{"compound": "delafossite CuAlO2", "space_group": "R-3m", "method": "r²SCAN, averaged at 300 K", "mean hole mass [mₑ]": 2.39, "lab value": "hole mass 0.9 m_e (delafossite 3R, single crystal, in the basal plane, 300 K, ARPES)"}
{"compound": "potassium thallium selenide (KTlSe)", "space_group": "P4/nmm, tetragonal", "method": "a calculation of effective masses (r²SCAN on HSE06's structure, without spin-orbit coupling)", "mean hole mass [mₑ]": 0.83, "density-of-states mass of the electrons [mₑ]": 1.04, "electron mass in the lightest direction [mₑ]": 0.41, "electron mass in the heaviest direction [mₑ]": 0.42, "electrons' distance to the next band at their edge [eV]": 0.17, "density-of-states mass of the holes [mₑ]": 2.06}
{"compound": "MgS2", "space_group": "Pnnm", "method": "r²SCAN+rVV10, averaged at 300 K", "mean hole mass [mₑ]": 1.01}
{"compound": "KPb2Se2Br", "space_group": "I4/mmm", "method": "r²SCAN, averaged at 300 K", "mean hole mass [mₑ]": 0.24}